Simulation summary

Compound  Symmetry  Case  Functional  Remark  Result  measured
ReSTe  R3m  -  PBE+D3(BJ)  -  bulk modulus B0 55 GPa  -
Ge5Si  #156  P = 1.5 GPa  PBEsol  -  relative change in volume ΔV/V0 -1.926 %  -
CsInCl4  #137  P = 8 GPa  SevenNet-l3i5+D3(BJ) (machine-learned potential)  -  atomic volume 27.4 Å^3/atom  -
RbAuTe2  #194  -  PBE  -  theoretical energy gap 0.00 eV  -
WMo  #40  (010) in-plane biaxial strain of +3.6%  PBE  -  atomic volume 16.8 Å^3/atom  -
B-Nb2O5  C2/c  -1.5% uniaxial strain along [100]  PBE  doubtful  directionally averaged hole effective mass (harmonic mean) 2.597 m₀  -
anti-NiAs-type niobium(III) nitride  -  -  r2SCAN  -  atomic volume 10.7 Å^3/atom  volume 10.55 Å³/atom (diffraction)
RuCuAl4  P4/nmm  -2% biaxial strain in the (001) plane  PBE  -  out-of-plane strain normal to (001) 2.649 %  -
Cd2Bi  P6/mmm  on the lattice of In2Bi  PBE  doubtful  D(E) averaged from about 0.2 eV below to about 0.2 eV above EF 0.582 states/eV per atom  -
1T-PtSe2  P-3m1  -  r2SCAN  -  D(E) averaged from about 0.2 eV below to about 0.2 eV above EF 0.196 states/eV per atom; average Fermi velocity 4.653 10⁵ m/s  -
PbAsO3  #225  -  MACE-MPA-0 (machine-learned potential)  -  ω_max(Γ) of the simulation cell 503.9 cm⁻¹  -
Li2HOI  #62  -  PBE+D3(BJ)  -  atomic volume 18.3 Å^3/atom  volume 19.12 Å³/atom (diffraction)
H4MnO2Br2  #12  -  r2SCAN+rVV10  not the ground state; doubtful  electron effective mass m* 1.83 m₀  -
AlBN2  #156  (0001) in-plane biaxial strain of -2.4%  LDA  -  atomic volume 7.7 Å^3/atom  -
HfSiO4 (hafnium(IV) silicate)  #65  +3% shear deformation between [010] and [100]  HSE06@PBE  -  theoretical Eg^dir 3.794 eV  -
YBa2NbO6  P4/mmm  -  PBE  -  atomic volume 15.6 Å^3/atom  YBa2NbO6 (Fm-3m): volume 14.99 Å³/atom (diffraction)
RbFe2Bi2  #139  antiferromagnetic order between adjacent (110) planes  PBEsol  -  D(E) averaged from about 0.4 eV below to about 0.4 eV above EF 0.902 states/eV per atom; maximum local spin moment 2.188 Bohr magnetons; energy relative to the ferromagnetically initialized state 184.4 meV per Fe atom  -
Al2NP  #156  (11-20) in-plane biaxial strain of -2%  PBE  -  atomic volume 14.9 Å^3/atom  -
LaBiAl2O6  I-42m  -  PBE  -  electron effective mass m* 0.28 m₀  -
PtAu  #187  under biaxial strain of +2.25% in the (0001) plane, other dimensions fixed  revPBE  -  lowest Γ-point phonon frequency excluding acoustic modes (imaginary reported as negative) 36.35 cm⁻¹  -
YSc2InN4  #119  -  PET-OMat-S+D3(BJ) (machine-learned potential)  -  ΔEf -1.46 eV/atom  -
NaIn3  #221  -  PBEsol  -  orientationally averaged unscreened plasma frequency 8.580 eV; mean ρ0 × λ over crystal directions 8.518 10⁻¹⁶ Ω m²  -
Sr2TiPbO6  #38  -  r2SCAN  -  ΔEf -2.64 eV/atom  -
zincblende gallium mononitride  #216  (001) in-plane biaxial strain of +2.4%  PBE+D3(BJ)-ATM  -  E_strain 9.850 meV atom⁻¹; ⟨σ∥⟩ (tension positive) 5.547 GPa  -